DFT results

| crystal | symmetry | system | experimental value | method | calculated band gap [eV] |
|---|---|---|---|---|---|
| TiV3 | P4/nmm, No. 129 | no spin | - | r2SCAN | 0.00 |
| huntite-type YAB | - | - | optical gap 7.5 eV (ultraviolet transmission cutoff) | HSE06 | 7.37 |